First-principles data

According to GGA-PBE, NbSi₄C₅ [I4̄m2, no. 119] (+1% uniaxial strain along [001], other dimensions held) has a density of states within about 0.2 eV of the Fermi energy of 0.313 states/eV per atom, a strain energy of 1.152 meV per atom and a uniaxial stress (+ tensile, − compressive) of 3.479 GPa.

According to LDA, CaZrMn2Co2 [Imm2] (+1% biaxial strain in the (001) plane) has a theoretical bandgap of 0.0 eV.

Experimentally, HfGeO4 (I41/a) has a bulk modulus of 242 GPa (high-pressure angle-dispersive powder X-ray diffraction). According to MACE-MPA-0 (machine-learned potential), HfGeO₄ [P4/nbm, no. 125] has a K_0 of 230 GPa.

According to PBE+U, KCu2CoF7 [C2/c] has a unit-cell parameter a of 12.51 Å, a cell parameter along the b axis of 7.317 Å, a length of lattice vector c of 7.733 Å and a conventional unit-cell parameter β of 118.3 degrees.

Measurements on NbC (Fm-3m) find a shear modulus of 198 GPa (room-temperature experiment of Brown et al. 1966) and a Young's modulus of 580 GPa. At the PET-OMAD-S (machine-learned potential) level, NbC [P6₃/mmc, no. 194] shows a G_H of 154.5 GPa, a Hill Young's modulus E_H of 390.9 GPa, a C11 of 460.4 GPa, a C12 of 119.8 GPa, a C13 of 197.6 GPa and a C33 of 588.8 GPa.

At the PBE+SOC level, NaZnSb [P4/nmm] (remark: doubtful: it includes the strain energy of another functional's geometry) shows a formation energy from the elements of -0.3 eV/atom.

At the GGA-PBE level, Mn₂BiCl [P3m1, no. 156] (at 3 GPa) (remark: doubtful: differences from other cells or methods may come from unequal k-meshes, smearings or other settings) shows a largest atomic spin magnetic moment of 3.993 μB.

At the GGA-PBEsol level, TiWTe₈ [P422, no. 89] (+2.4% biaxial strain in the (001) plane, other dimensions held) shows a mean in-plane stress (negative in compression) of 2.179 GPa.

At the GGA-PBE level, TiAs [Fm-3m] (-1.5% biaxial strain in the (001) plane) shows a lowest optical phonon frequency at Γ (imaginary shown as negative) of 250.0 cm^-1.

At the SCAN level, Cu₂SiO₄ [I4̄2m, no. 121] (remark: doubtful: it includes the strain energy of another functional's geometry) shows a formation energy from the elements of -1.6 eV/atom.

According to optB88-vdW, CaGa2 [P63/mmc] (+1% biaxial strain in the (0001) plane) has a density of states within about 0.2 eV of the Fermi energy of 0.127 states/eV per atom.

At the GGA-PBE level, SbTaC₂ [P6₃mc, no. 186] shows a formation energy from the elements of 0.6 eV/atom.

According to GGA-PBEsol, TaNb₃Co₈ [R3m, no. 160] (+3% biaxial strain in the (0001) plane) has an atomic volume of 13 Å³/atom.

According to GGA-PBEsol, GeSiAs₂O [Cc, no. 9] (-3.6% biaxial strain in the (100) plane) has an atomic volume of 19 Å³/atom.

At the GGA-PBE level, Cs2CuInBr6 [I4/mmm] (+0.75% biaxial strain in the (110) plane) (remark: doubtful) shows a m_h* (harmonic average over directions) of 0.996 m_e.

Experiment gives SrSnO3 (Pnma) a volume of 13.13 Å³/atom (diffraction). According to SevenNet-0 (machine-learned potential), SrSnO₃ [Imma, no. 74] has an atomic volume of 14 Å³/atom.